First-principles data

MoTiV2 (space group Fm-3m, #225)
functional: v2-sregTM
density of states within about 0.2 eV of the Fermi energy: 1.801 states/eV per atom
mean Fermi speed: 3.514 10⁵ m/s

Ag3Pt2Sc3 (space group P-62m, #189), (10-10) face, 12.5 Å film
functional: rev-vdW-DF2
electron work function: 3.84 eV

Co5Te6 (space group R-3, #148), (10-11) face, 10.8 Å film
functional: SG4
remark: doubtful: it includes the strain energy of another functional's geometry
specific surface energy: 0.75 J m⁻²

AlPt4Sc2Si (space group Amm2, #38), (010) face, 3.5 Å film
functional: HSE06 hybrid DFT
calculated energy band gap: 0.00 eV

orthorhombic LaO3Y (space group Pnma, #62), (100) face, 12.1 Å film
functional: vdW-DF-cx
calculated energy band gap: 3.32 eV

AgBaMg, slab model of the (001) surface, about 9 Å thick (on the ordered crystal's own axes)
functional: r2SCAN meta-GGA
density of states within about 0.2 eV of the Fermi energy: 0.763 states/eV per atom

Hf8C3N3 (space group P-1), neutral C vacancy (site 1 of 2), 28-atom cell, from the pure elements
functional: r2SCAN meta-GGA
defect formation enthalpy ΔHf: 1.96 eV

Al5Rh4Ti (space group P4/mmm, #123)
functional: PET-OMAD-S (machine-learned potential)
volume per atom: 13.7 Å³ per atom

NbPt7 (space group P-1)
functional: MACE-MPA-0 (machine-learned potential)
volume per atom: 15.9 Å³ per atom

Mg3Ru (space group I4/mmm, #139), (100) face, 8.2 Å film
functional: r2SCAN meta-GGA
average nearest-neighbor distance: 2.702 angstrom
slab thickness between the outermost nuclei: 6.867 angstrom
separation of the closest pair of atoms: 2.583 angstrom

La2MoO5 (space group I4/m), Fe substituting for Mo, 1 in 4
functional: r2SCAN meta-GGA
unit-cell parameter a: 8.919 angstrom
lattice constant c: 6.029 angstrom
mean dopant–neighbour distance over the 4 closest atoms: 1.884 angstrom
volume change per atom: -1.407 %

B-V2O5 (space group C2/c)
functional: r2SCAN meta-GGA
mass per unit volume: 4.236 g/cm3
average nearest-neighbor distance: 1.701 angstrom
unit-cell parameter a: 11.88 angstrom
unit-cell parameter b: 4.649 angstrom
lattice constant c: 5.319 angstrom
β (conventional cell): 103.8 deg
experiment: a = 11.972, b = 4.702, c = 5.325 Å (powder, X-ray diffraction, on the paper's own axes); V2O5 (orthorhombic, Pmmn): density = 3.35 g/cm³

AlIr2Zn (space group P4/mmm, #123), Cu-on-Ir substitution, 1 in 16
functional: DFT (PBEsol)
density of states within about 0.4 eV of the Fermi energy: 0.275 states/eV per atom

Mg3TiZn8 (space group P3m1), In substituting for Mg (next to 4 Mg and 12 Zn), 1 in 9
functional: r2SCAN+SOC
remark: doubtful: it includes the strain energy of another functional's geometry
substitution energy E_sub: 0.43 eV

CaO6Ru2 (space group P-31m, #162), (11-20) face, 10.4 Å film
functional: DFT (PBEsol)
EA: 5.05 eV

AuInSn (space group F-43m, #216)
functional: r2SCAN meta-GGA
remark: doubtful
density of states within about 0.4 eV of the Fermi energy: 0.365 states/eV per atom

Ag4Cu (space group I4/m, #87)
functional: DFT-LDA
density of states within about 0.2 eV of the Fermi energy: 0.275 states/eV per atom

Mg8Ag6Sn (space group R-3), (11-20) surface, 8.0 Å film
functional: DFT-LDA
electron work function: 4.18 eV

Al5HfRh6 (space group Cmmm, #65), (010) face, 12.6 Å film
functional: HSE06 hybrid DFT
remark: doubtful: it includes the strain energy of another functional's geometry
specific surface energy: 1.92 J m⁻²

Ag4CaP2 (space group P4_2/mnm, #136), (001) face, 6.1 Å film
functional: HSE06 hybrid DFT
calculated energy band gap: 0.00 eV

CoFeHfSi2 (space group I-4m2, #119), (100) face, 3.8 Å film
functional: HISS
valence band maximum below the vacuum level: 4.57 eV

B8Cr7Mo8Ni (space group Cm, #8)
functional: r2SCAN meta-GGA
calculated energy band gap: 0.00 eV

ZrCoSi (space group Pnma), (001) surface, 7.0 Å film
functional: DFT-LDA
remark: doubtful: it includes the strain energy of another functional's geometry
specific surface energy: 2.88 J m⁻²

WCu4 (space group Pm), neutral Cu vacancy (next to 8 Cu and 2 W), 30-atom cell
functional: r2SCAN+D3(BJ)-ATM
density of states within about 0.4 eV of the Fermi energy: 0.539 states/eV per atom